Calculated properties

DFT (r2SCAN) predicts that Cu3Ir4O12 in Im-3 (remark: the magnetic order is undecided) has a total magnetic moment per atom of 0.27 Bohr magnetons per atom.
r²SCAN+rVV10 predicts that the (0001) surface of As2Te2Se in R-3m has a surface energy of 0.18 J m⁻².
r²SCAN+rVV10 predicts that the (1 0 0) surface of K2AgBiCl6 in Fm-3m (remark: perhaps lowered by a distortion) has a surface energy of 0.23 J m⁻².
hybrid DFT (HSE06) predicts that Ta2O5 in Pmmn has a calculated smallest valence-to-conduction band separation at the same k-point of 4.58 eV, a density ρ of 7.61 g/cm^3 and an energy above the convex hull of competing phases of -114 meV/atom. As measured, Ta2O5 (Amm2) has a band gap of 4.0 eV (powder, diffuse reflectance). As measured, Ta2O5 (phase not stated) has a density of 8.2 g/cm³ (printed as specific gravity).
DFT (r2SCAN) gives hexagonal BaAl2O4 in P63 a density ρ of 4.07 g/cm^3, an energy above the convex hull of competing phases of -23 meV/atom and a cohesion energy of 6.27 eV atom⁻¹.
DFT (r2SCAN) predicts that CoPt4 in I4/mmm has an average volume per atom of 14.5 Å^3/atom.
DFT-PBEsol gives ordered Zr0.25Ti0.75 in P63/mmc a total magnetic moment per atom of 0.00 Bohr magnetons per atom.
DFT (r2SCAN) predicts that Sr4TiN4 in P-1 has a density ρ of 4.56 g/cm^3, an energy above the convex hull of competing phases of -9 meV/atom and a cohesion energy of 4.59 eV atom⁻¹.
DFT (r2SCAN) predicts that Ru3Os2ZnSi4 in P4/mmm has a formation energy of -0.43 eV atom⁻¹.
DFT (r2SCAN) predicts that PdBe3 in I4/mmm has a total magnetic moment per atom of 0.00 Bohr magnetons per atom.
RPA on RPBE's orbitals, for r²SCAN's lowest face gives Y2AsSe in P4/mmm a surface energy in the random phase approximation of 0.84 J m⁻².
r²SCAN+U+rVV10 gives Na3MoCl6 in P-31c a density ρ of 2.57 g/cm^3 and an energy above the convex hull of competing phases of -2 meV/atom.
DFT (r2SCAN) predicts that Pt3Sn2Sb4 in Pbca has a total magnetic moment per atom of 0.00 Bohr magnetons per atom.
DFT (r2SCAN) predicts that Tm9Fe10Ge10 in Immm (remark: 4f levels left out) has a calculated E_gap of 0.00 eV.
DFT (r2SCAN) predicts that the (0 0 1) surface of V2Cu in P21/m has an E_vac − EF of 4.71 eV.
DFT (r2SCAN) predicts that the (0 4 1) surface of La3Cu2Si3 in Cmcm has an E_vac − EF of 3.05 eV.
r²SCAN+rVV10 predicts that Cu2MgSiS4 in I-42m has a formation energy of -0.85 eV atom⁻¹.
DFT (r2SCAN) gives the (2 1 1) surface of Ca24ZrTi3O32 in Pm-3m (remark: may be polar) a surface energy of 1.55 J m⁻².
DFT (r2SCAN) gives Fe53Ni in R32 a total magnetic moment per atom of 2.72 Bohr magnetons per atom.
DFT (r2SCAN) gives huntite-type YGa3(BO3)4 in R32 a compression modulus of 196 GPa.
r²SCANh predicts that Ag8HgCd15Al8S32 in I-4 has an average volume per atom of 23.2 Å^3/atom.
DFT (r2SCAN) predicts that Pd7AgAs2 in I4/mmm has a compression modulus of 152 GPa.
r²SCAN+rVV10 gives Nb2SbO6F in Imma a total magnetic moment per atom of 0.00 Bohr magnetons per atom.
DFT (r2SCAN) predicts that ordered Mg0.5Cd0.5Te in P-4m2 has a formation energy of -0.81 eV atom⁻¹.